Within PET-OMat-S (machine-learned potential), CuAl2-type Zr₂Rh (-0.75% equibiaxial strain in (001)) is found to have a lowest optical phonon at the zone centre (negative if imaginary) of 72.07 cm⁻¹.
orthorhombic Al₄PAs₂Sb [Pmm2] (+2% equibiaxial strain in (001)) was studied in DFT-PBEsol, where its lowest optical phonon at the zone centre (negative if imaginary) equals 68.21 cm⁻¹.
Within PET-MAD-S 1.6+D3(BJ) (machine-learned potential), Sb2S3 [R-3m] is found to have a lowest optical phonon at the zone centre (negative if imaginary) of 51.23 cm⁻¹.
hexagonal Ge₃Si [P6₃mc] (-2.4% equibiaxial strain in (0001)) was studied in Tersoff (force field), where its lowest optical phonon at the zone centre (negative if imaginary) equals 76.69 cm⁻¹.
monoclinic HfPtS₂Se₂ [Pm] (-3% strain applied along the [010] axis) was studied in PBE+D3(BJ), where its lowest optical phonon at the zone centre (negative if imaginary) equals 77.92 cm⁻¹.
tetragonal SrTiO₃ [P4mm] was studied in revPBE+U, where its lowest optical phonon at the zone centre (negative if imaginary) equals 31.47 cm⁻¹, its mean electronic relative permittivity equals 5.550, its long-wavelength refractive index (mean over directions) equals 2.356 and its birefringence (extraordinary less ordinary index) equals -0.034. When SrTiO3 (Pm-3m) is measured, the refractive index is 2.409 (single crystal, at 589 nm). When SrTiO3 (cubic perovskite, Pm-3m) is measured, the electronic permittivity is 5.1 (single crystal, ellipsometry). When SrTiO3 (phase not stated) is measured, the size of the birefringence is 0.001 (single crystal, 99% 18O-substituted, ferroelectric, approximate low-temperature maximum, zero field, rotating analyzer).
Within PET-MAD-S 1.6 (machine-learned potential), trigonal InBP₂ [P3m1] is found to have a lowest optical phonon at the zone centre (negative if imaginary) of 96.77 cm⁻¹.
Within SevenNet-0 (machine-learned potential), orthorhombic Mn₃SeTe₂ [Imm2] is found to have a lowest optical phonon at the zone centre (negative if imaginary) of 35.31 cm⁻¹.
tetragonal InAlP₂ [P4̄m2] (-1% strain applied along the [001] axis) was studied in DFT-PBEsol, where its lowest optical phonon at the zone centre (negative if imaginary) equals 95.90 cm⁻¹.
Within DFT (LDA), Al2AsN [P4/mmm] (-1.5% uniaxial strain along [100]) is found to have a lowest optical phonon at the zone centre (negative if imaginary) of -328.8 cm⁻¹.
Within DFT-PBEsol, orthorhombic GeSi₂ [Imma] is found to have a lowest optical phonon at the zone centre (negative if imaginary) of 97.65 cm⁻¹.
La3FeO6 [P3m1] was studied in SevenNet-l3i5 (machine-learned potential), where its lowest optical phonon at the zone centre (negative if imaginary) equals -106.6 cm⁻¹.
rhombohedral Ag₂TaNbO₆ [R3̄] was studied in MACE-MPA-0+D3(BJ) (machine-learned potential), where its lowest optical phonon at the zone centre (negative if imaginary) equals -93.82 cm⁻¹.
Within MACE-MPA-0 (machine-learned potential), orthorhombic AuMn₂TiO₄ [Pmmm] is found to have a lowest optical phonon at the zone centre (negative if imaginary) of -137.1 cm⁻¹.
Within DFT-PBEsol, orthorhombic Sr₂CaF₆ [Immm] (+1.2% equibiaxial strain in (001)) is found to have a lowest optical phonon at the zone centre (negative if imaginary) of 110.9 cm⁻¹ and a mean electronic relative permittivity of 2.292.
Within DFT-PBEsol, trigonal CdZnSeTe [P3m1] ((0001)-plane biaxial strain: +1%, cell clamped out of plane) is found to have a lowest optical phonon at the zone centre (negative if imaginary) of 36.27 cm⁻¹.
Mg3Sb2 [P-3m1] (+0.8% uniaxial strain along [0001]) was studied in DFT-PBEsol, where its lowest optical phonon at the zone centre (negative if imaginary) equals 74.83 cm⁻¹.
orthorhombic Si₂P₂O [Cmc2₁] was studied in SevenNet-0+D3(BJ) (machine-learned potential), where its lowest optical phonon at the zone centre (negative if imaginary) equals 87.32 cm⁻¹.
cubic Nb₆SiAs [Pm3̄] was studied in MACE-MPA-0 (machine-learned potential), where its lowest optical phonon at the zone centre (negative if imaginary) equals 119.7 cm⁻¹.
Within MACE-MPA-0 (machine-learned potential), tetragonal MgZn₃O₄ [P4̄m2] (+3% strain applied along the [110] axis) is found to have a lowest optical phonon at the zone centre (negative if imaginary) of 102.1 cm⁻¹.
Within DFT-PBEsol, rhombohedral LiBiO₃ [R3c] is found to have a lowest optical phonon at the zone centre (negative if imaginary) of 154.0 cm⁻¹.
rhombohedral ZrAgTeSe [R3m] was studied in PET-OMAD-S (machine-learned potential), where its lowest optical phonon at the zone centre (negative if imaginary) equals 35.38 cm⁻¹.
rhombohedral MgS₂ [R3̄m] (shear strain of +4.5% between the [0001] and [11̄00] directions) was studied in DFT-PBEsol, where its lowest optical phonon at the zone centre (negative if imaginary) equals 154.0 cm⁻¹.
Within PET-MAD-S 1.6 (machine-learned potential), orthorhombic NbWMoSi₆ [Fmm2] is found to have a lowest optical phonon at the zone centre (negative if imaginary) of 151.5 cm⁻¹.
Within DFT-PBE, InB3N4 [P-43m] is found to have a lowest optical phonon at the zone centre (negative if imaginary) of 268.2 cm⁻¹, a mean electronic relative permittivity of 5.633, a long-wavelength refractive index (mean over directions) of 2.373 and a birefringence (extraordinary less ordinary index) of 0.000.
Within DFT-r2SCAN, Ag5PS4Cl2 [Amm2] is found to have a lowest optical phonon at the zone centre (negative if imaginary) of 21.52 cm⁻¹, a mean electronic relative permittivity of 5.710 and a long-wavelength refractive index (mean over directions) of 2.389.
cubic Cs₂MoNaF₆ [Fm3̄m] was studied in DFT-PBE, where its lowest optical phonon at the zone centre (negative if imaginary) equals 67.89 cm⁻¹.
Ag5CuBi2 [Pmm2] was studied in PET-MAD-S 1.6 (machine-learned potential), where its lowest optical phonon at the zone centre (negative if imaginary) equals 28.34 cm⁻¹.
Within DFT-PBEsol, cubic Cd₃GaN [Pm3̄m] (keeping the Zn₃GaN lattice) is found to have a lowest optical phonon at the zone centre (negative if imaginary) of -68.86 cm⁻¹.
hcp Mg was studied in MACE-MPA-0 (machine-learned potential), where its lowest optical phonon at the zone centre (negative if imaginary) equals 119.9 cm⁻¹.
tetragonal YbZrS₂F₂ [P4mm] was studied in SevenNet-0 (machine-learned potential), where its lowest optical phonon at the zone centre (negative if imaginary) equals 85.98 cm⁻¹.
hexagonal TaTiCo₆ [P6̄m2] was studied in PET-OMat-S (machine-learned potential), where its lowest optical phonon at the zone centre (negative if imaginary) equals 100.0 cm⁻¹.